DFT results

r2SCAN meta-GGA gives CrMn4B3 (I4/mcm) a bulk modulus K of 199 GPa.
r2SCAN meta-GGA gives Hf4Mn5NiSi2 (Amm2) a bulk modulus K of 125 GPa.
r2SCAN meta-GGA predicts that Y3SbO6 (I213) has a bulk modulus K of 118 GPa.
r2SCAN+U predicts that Ti3O4 (Pmmm) has a bulk modulus K of 172 GPa.
r2SCAN meta-GGA predicts that CoNiSi4 (P4/mmm) has a bulk modulus K of 189 GPa.
DFT-LDA predicts that Y12Fe5Pb (Immm) has a bulk modulus K of 65 GPa.
r2SCAN+U predicts that CrTiO4 (Pna21) has a bulk modulus K of 229 GPa.
r2SCAN+U gives CuGaCrO4 (C2/c) a bulk modulus K of 187 GPa.
r2SCAN meta-GGA gives InCrO3 (R3c) a bulk modulus K of 196 GPa.
r2SCAN meta-GGA predicts that FeScO3 (Pnma) has a bulk modulus K of 197 GPa.
r2SCAN+U predicts that Cs2BiCu3F11 (Cm) has a bulk modulus K of 35 GPa.
r2SCAN meta-GGA predicts that ZnO (P6_3/mmc) has a bulk modulus K of 190 GPa. As measured, ZnO (wurtzite, P63mc) has a bulk modulus of 142.6 GPa (x-ray diffraction under pressure).